Q: What does DFT-r2SCAN give for CuMn (space group No. 123)?
A: The V/N is 12.9 A^3/atom.

Q: What does DFT-HSE06 give for Ag₂CuMg (space group No. 25)?
A: The bulk modulus is 79 GPa.

Q: What does PET-OMat-S (machine-learned potential) give for lithium niobate-type magnesium titanium trioxide?
A: The bulk modulus is 152 GPa.
As measured, MgTiO3 (R-3) has a bulk modulus of 161 GPa (single crystal, high-pressure single-crystal X-ray diffraction).

Q: What does DFT-PBEsol give for AgInMg₂S₄ (space group No. 121)?
A: The harmonic average of the effective mass of holes over crystal directions is 0.521 m_0, the modulus of rigidity (Hill average) is 16.70 GPa, the polycrystalline Young's modulus (Hill) is 45.83 GPa, the elastic stiffness coefficient c11 is 73.74 GPa and the elastic stiffness coefficient c12 is 55.29 GPa.

Q: What does DFT-r2SCAN give for strontium tungsten oxide (space group No. 88) (in the BaWO₄ lattice)?
A: The mean NN distance is 1.952 Å and the average distance from the Sr site to its 8 nearest neighbors is 2.760 Å.

Task: estimate the MACE-MPA-0 (machine-learned potential) result for alpha-SnS (space group Pnma) (-3.6% biaxial strain in the (010) plane, other dimensions held).
Answer: energy relative to the unstrained structure 11.25 meV per atom and ⟨σ∥⟩ (tension positive) -2.300 GPa

Task: estimate the PET-OMat-S (machine-learned potential) result for HfIr₆Sc₄Ti (space group No. 12).
Answer: lowest q = 0 optical phonon frequency ν_opt (minus sign if imaginary) 63.85 1/cm

Q: What does TM give for C₂GeV₄Zn (space group No. 187)?
A: The DOS near EF (about ±0.2 eV) is 0.592 states/eV per atom.

Q: What does RS-DDH give for VH4O2Br2 (space group C2/m) (remark: not the ground state)?
A: The calculated electronic band gap is 4.72 eV.

Q: What does PBEsol0 give for KMgBi (space group P4/nmm)?
A: The highest phonon frequency at q = 0 for the cell used in the calculation is 260.0 1/cm.

Task: estimate the HISS result for Cd₃MgS₂Se₂ (space group No. 160).
Answer: calculated minimum direct band gap 2.212 eV

Q: What does PET-OMat-S (machine-learned potential) give for AlO₆ScY₂ (space group No. 148) (remark: without LO-TO splitting)?
A: The highest optical phonon frequency at Γ is 688 1/cm.

Task: estimate the DFT-PBEsol result for Mg₃S₇Zn₄ (space group No. 160).
Answer: static dielectric constant ε0 8.1

Task: estimate the M06-SX result for CsLi₂NaSe₂ (space group No. 99).
Answer: calculated minimum direct band gap 2.831 eV

Task: estimate the DFT-r2SCAN result for Mg2NbPd3 (space group P4/mmm).
Answer: ΔHf -0.56 eV atom⁻¹

Task: estimate the optB88-vdW result for Mo₂Ta₂W₃ (space group No. 166).
Answer: DOS near EF (about ±0.2 eV) 0.412 states/eV per atom